Os3O8 (Cmmm, #65) was studied in DFT-r2SCAN, where its bulk modulus K equals 249 GPa.

Within DFT-PBEsol, Zr3NbPd2N (Fd-3m, #227) is found to have a bulk modulus K of 187 GPa.

Pr8YGa (P4/mmm, #123) was studied in DFT-r2SCAN, where its bulk modulus K equals 35 GPa.

GeSiTe3 (P-3) was studied in r2SCAN+rVV10, where its bulk modulus K equals 17 GPa.

ThRu2P2 (Pnma, #62) was studied in DFT-r2SCAN, where its bulk modulus K equals 198 GPa.

ZrMoC2 (R3m, #160) was studied in DFT-r2SCAN, where its bulk modulus K equals 283 GPa.

In the lab, Bi2O3 (alpha, monoclinic, P21/c) shows a bulk modulus of 85.4 GPa (powder, 300 K, high-pressure synchrotron XRD). Bi2O3 (Pbca) was studied in r2SCAN+rVV10, where its bulk modulus K equals 33 GPa.

Cs4HgGa12Sb6P4 (I-43m, #217) was studied in DFT-r2SCAN, where its bulk modulus K equals 52 GPa.